First-principles data

compound, symmetry, functional, remark, computed energy gap [eV], measured
Tl2Ag2TiS4, I-42m, HSE06, -, 2.6, -
CsRbSi₂, C2/c, r2SCAN, -, 1.6, -
RbTlSbF5, Cm, HSE06, -, 4.5, -
Ni₆RhO₈, Fm3̄m, r2SCAN+U, -, 0.0, -
SbNS₂Cl₆, Immm, HSE06, -, 2.6, -
Na₂MnAlH₆, Fm3̄m, HSE06, -, 0.0, -
BaC2O5, C2/c, HSE06, -, 6.8, -
orthorhombic lanthanum lutetium oxide, -, r2SCANh, -, 5.9, "optical gap = 5.6 eV (at an unstated temperature, on a single crystal)"
Ni₂Al₂Si₃, I4/mmm, r2SCAN, -, 0.0, -
Bi₂Mn₂Se₅, P3̄m1, r2SCAN, -, 0.2, -
Zr₅Pb₃B, P6₃/mcm, PBEsol, -, 0.0, -
Pb4Br5Cl3, Pm, HSE06, -, 4.2, -
LiSbS₂, Pnma, r2SCAN, -, 1.9, -
Mg6Bi2PN, Fm-3m, HSE06, -, 1.0, -
BaMnZnP₂, P4/nmm, r2SCAN, -, 0.2, -
Li₂Ba₆Cd₂S₉, P3m1, PBEsol, -, 1.3, -
PbAl₂S₄, Cccm, HSE06 with spin-orbit coupling, -, 2.9, -
CsNaTe, P6₃/mmc, HSE06, -, 2.7, -
NdSeS, Immm, r2SCAN+rVV10, 4f levels left out, 1.1, -
CdS2O7, P21, HSE06, -, 6.3, -
MgPdO₃, R3̄, r2SCAN, -, 2.0, -
Li2ZrI6, P-31m, r2SCAN+rVV10, -, 1.7, -
Eu₃Ga₂F₈, I4/mmm, r2SCAN+rVV10, -, 0.0, -
LiCoCrO₃(PO₄), P1, r2SCAN+U, -, 2.2, -
BaCaBe₄N₄, I422, HSE06, -, 2.8, -
CsGaH₄, F4̄3m, r2SCAN, -, 5.1, -
ilmenite sodium metaantimonate, -, HSE06, -, 4.7, band gap = 3.6 eV (ilmenite)
Rb₂OsO₂Cl₄, I4/mmm, DD-r2SCANH with spin-orbit coupling, -, 5.0, -
B₃Se₄S, P2₁/c, HSE06, -, 2.5, -
Cs₂CdSnSe₄, I4̄2m, HSEsol, -, 2.6, -
dolerophanite (copper(II) oxysulfate), -, PBE, -, 0.3, -
skutterudite cobalt triantimonide, -, HSE06, -, 0.8, "band gap = 0.03 eV (skutterudite, ultraviolet photoemission spectroscopy)"